Na2O5PY (P4/nmm, #129) / r2SCAN meta-GGA / theoretical bandgap 4.6 eV
CsLuO2 (P6_3/mmc, #194) / HSE06 hybrid DFT / theoretical bandgap 4.0 eV
hexagonal GST-147 / r2SCAN+rVV10 / theoretical bandgap 0.3 eV; vs measured: GeSb4Te7 (amorphous): optical gap 0.5 eV (film, optical transmission)
HgBr2 (mercuric bromide) (P-3m1, #164) / r2SCAN+rVV10 / theoretical bandgap 2.0 eV; vs measured: HgBr2 (Cmc21): band gap 3.5 eV
Rb2O (Pnma) / r2SCAN meta-GGA / theoretical bandgap 2.5 eV
high-pressure hexagonal lithium carbonate / r2SCAN0 / theoretical bandgap 7.1 eV; vs measured: Li2CO3 (C2/c): optical gap 7.5 eV (roughly, between 7.1 and 7.6 eV by the onset's assumed shape, at 295 K, by reflection electron energy loss spectroscopy)
RbAuS2 (P4/mbm) / r2SCAN+rVV10 / theoretical bandgap 1.3 eV
Lu2NaNbO6 (R3, #146) / HSE06 hybrid DFT / theoretical bandgap 5.7 eV
Nb5Si3 (I4/mcm) / DFT-LDA / theoretical bandgap 0.0 eV; vs measured: band gap 0 eV (metallic, no gap)
PuF4 (plutonium tetrafluoride) (P-42_1c, #114) / HSE06 hybrid DFT / theoretical bandgap 3.7 eV
Pb2ZrTiO6 (PZT 50/50) (P4mm, #99) / HSE06 hybrid DFT / theoretical bandgap 3.5 eV
HI2W (Imm2, #44) / r2SCAN+U+rVV10 / theoretical bandgap 2.5 eV